Computed values

B2 nitinol; optB88-vdW; volume per atom 13.5 Å3/atom; vs measured: TiNi (P21/m): volume = 13.64 Å³/atom (diffraction)
L12 LaPd3; r2SCAN0; volume per atom 18.4 Å3/atom; vs measured: volume = 18.98 Å³/atom (diffraction)
minium (red lead); optB88-vdW; volume per atom 19.2 Å3/atom; vs measured: volume = 18.20 Å³/atom (293 K, diffraction)
sillenite Bi12O20Ti; r2SCAN+D3; volume per atom 15.8 Å3/atom; vs measured: volume = 16.09 Å³/atom (293 K, diffraction)
monoclinic CaO5Si2; optB86b-vdW; volume per atom 10.2 Å3/atom; vs measured: volume = 10.00 Å³/atom (diffraction)
erbium monosilicide in Cmcm, No. 63; r2SCAN+D3; volume per atom 20.5 Å3/atom; vs measured: volume = 20.49 Å³/atom (diffraction)
Heusler MnRu2Si; PBE+D3; volume per atom 12.6 Å3/atom
ClMoNa3O4 in P4/nmm, No. 129; r²SCAN; volume per atom 16.4 Å3/atom; vs measured: volume = 16.66 Å³/atom (296 K, diffraction)
silver orthoperiodate in R-3c, No. 167; AM05; volume per atom 13.5 Å3/atom; vs measured: volume = 13.63 Å³/atom (diffraction)
Bi2Ga4O9 in Pbam; r²SCAN; volume per atom 13.1 Å3/atom; vs measured: volume = 12.65 Å³/atom (293 K, diffraction)
CaMn2O4 marokite; r2SCAN+D4; volume per atom 10.8 Å3/atom; vs measured: volume = 10.91 Å³/atom (300 K, diffraction)
KAl3(SO4)2(OH)6 in R-3m, on the r2SCAN structure; AFQMC (remark: in a supercell of 26 atoms, carried to the infinite crystal by the RPA); volume per atom 9.3 Å3/atom; vs measured: volume = 9.32 Å³/atom (diffraction)